Computed values

Calculations on BaSrSn2S6 (space group Imm2) with MACE-MPA-0 (machine-learned potential) yield a mean atomic volume of 25 Å³/atom.

Measurements on Mg2Sn (Fm-3m) find a volume of 25.73 Å³/atom (diffraction). Calculations on cubic Mg₂Sn with PW91 yield a mean atomic volume of 26 Å³/atom.

In experiments on unstrained AgInO2 (α, delafossite, R-3m), the band gap is 1.92 eV. Calculations on 2H-AgInO2 (space group P63/mmc) (-1% biaxial strain in the (0001) plane) with GGA-PBE yield a calculated VBM–CBM gap of 0.2 eV.

Calculations on MoP (space group P-6m2) (-2.25% biaxial strain in the (0001) plane) with CHGNet 0.3.0 (machine-learned potential) yield a total energy per atom referenced to zero strain of 7.066 meV atom⁻¹ and an average of the two in-plane principal stresses (tension taken as positive) of -3.349 GPa.

Experimentally, CoSi2 (Fm-3m) at ambient pressure has a volume of 12.87 Å³/atom (diffraction). Calculations on CoSi₂ (space group P-3m1, no. 164) (under 4 GPa) with GFN1-xTB (tight binding) (remark: doubtful: it relaxed to a cell whose proportions differ from the given one's by over 8%) yield a mean atomic volume of 13 Å³/atom.

With GGA-PBE, we obtain for Pb₃ZrTi₂O₉ (space group Pm, no. 6) (+1.2% biaxial strain parallel to (001)) a calculated lowest direct band-gap energy E_dir of 2.188 eV.

Calculations on Fe₂PtPd₃Ni₂ (space group Amm2, no. 38) with PET-OMat-S (machine-learned potential) yield an isotropic shear modulus μ (Hill approximation) of 73.34 GPa, an E_Hill of 189.3 GPa, a Poisson's ratio from the Hill-averaged bulk and shear moduli of 0.290, a longitudinal wave speed cL in a polycrystal of 4.673 km/s, a transverse acoustic velocity vT in polycrystalline form of 2.539 km/s and a Debye temperature ΘD from the average sound velocity of 353.6 K.

Calculations on HfTiTaN₃ (space group P3m1, no. 156) with PET-OMAD-S (machine-learned potential) yield an enthalpy of formation of -1.7 eV per atom.

Calculations on ordered CdSe₀.₈Te₀.₂ (space group I-4m2, no. 119) with PET-MAD-S 1.6 (machine-learned potential) yield a mean atomic volume of 30 Å³/atom.

Measurements on MgZn2O3 (alloy, P63mc) find a band gap of 3.99 eV (film, optical transmission). Calculations on MgZn₂O₃ (space group Cm, no. 8) (Cm-ordered, unlike-pair fraction 39%) with HSE06@PBE yield a calculated lowest direct band-gap energy E_dir of 3.416 eV.

Calculations on ReSnTe₄ (space group P3m1, no. 156) with DFT-LDA (remark: doubtful: it includes the strain energy of another functional's geometry) yield an enthalpy of formation of 0.2 eV per atom.

With PBE+D3(BJ), we obtain for ordered InSe₀.₅S₀.₅ (space group R3m, no. 160) an enthalpy of formation of -0.5 eV per atom.

Calculations on beta-H₂NiO₂ with rev-vdW-DF2 yield an isotropic shear modulus μ (Hill approximation) of 41.29 GPa, an E_Hill of 102.4 GPa, an elastic stiffness coefficient c11 of 172.7 GPa, an elastic stiffness coefficient c12 of 70.80 GPa, an elastic stiffness coefficient c13 of 28.89 GPa and an elastic stiffness coefficient c33 of 68.11 GPa.

With r2SCAN meta-GGA, we obtain for Bi₄O₄TeSe (space group Cmmm, no. 65) (under uniaxial strain of +1% in the [010] direction) a distance from tellurium to the furthest atom in its first coordination sphere of 3.940 Å and an average strain perpendicular to the loading direction of -0.188 %.

Calculations on HfWN2 (space group P-6m2) (-1.2% uniaxial strain along [0001]) with CHGNet 0.3.0 (machine-learned potential) yield a mean atomic volume of 11 Å³/atom.

Calculations on BaSrHf2O6 (space group Pmm2) (at 3 GPa) with GLLB-SC (remark: doubtful) yield a harmonic average of the effective mass of holes over crystal directions of 1.674 mₑ.

Calculations on PbSb (space group Fm-3m, no. 225) (using the PbBi cell parameters) with PET-OMat-S (machine-learned potential) yield an isotropic shear modulus μ (Hill approximation) of 10.10 GPa, an E_Hill of 27.74 GPa, an elastic stiffness coefficient c11 of 71.19 GPa, an elastic stiffness coefficient c12 of 19.47 GPa, an elastic stiffness coefficient c44 of 4.72 GPa and a Poisson's ratio from the Hill-averaged bulk and shear moduli of 0.374.

With GGA-PBEsol, we obtain for Mn2ZnTe3 (space group P-3m1) (-1.5% uniaxial strain along [0001]) a mean atomic volume of 22 Å³/atom.

Calculations on a two-dimensional (2D) nanosheet of HfSeTe with GGA-PBE yield an IP of 4.9 eV.

When Mg0.5Zn0.5O (alloy, P63mc) is measured, the band gap is 4.5 eV (film). With HSE06@PBE, we obtain for ordered Mg₀.₅Zn₀.₅O (space group P4/mmm, no. 123) (under uniaxial strain of -1.5% in the [100] direction) a calculated lowest direct band-gap energy E_dir of 4.572 eV.

Calculations on TiNb₂TaC₄ (space group P2/m, no. 10) (under uniaxial strain of +4.5% in the [100] direction) with MACE-MPA-0 (machine-learned potential) yield a total energy per atom referenced to zero strain of 30.77 meV atom⁻¹ and a stress along the uniaxial loading direction (positive for tension) of 19.53 GPa.

With r2SCAN meta-GGA, we obtain for Y₂AgGa (space group P4/mmm, no. 123) (under 6 GPa) an electronic density of states near the Fermi level (within about 0.2 eV) of 0.521 states/eV per atom.

When unstrained AlSb (sphalerite, F-43m) is measured, the band gap is 1.6 eV (298 K). Calculations on AlSb (space group F-43m) (+1.5% uniaxial strain along [001]) with GGA-PBE yield a calculated VBM–CBM gap of 1.2 eV.

With PET-OMat-S (machine-learned potential), we obtain for NiAs-type TiSe (space group P63/mmc) (remark: without LO-TO splitting) a top zone-centre optical mode of 259 cm-1.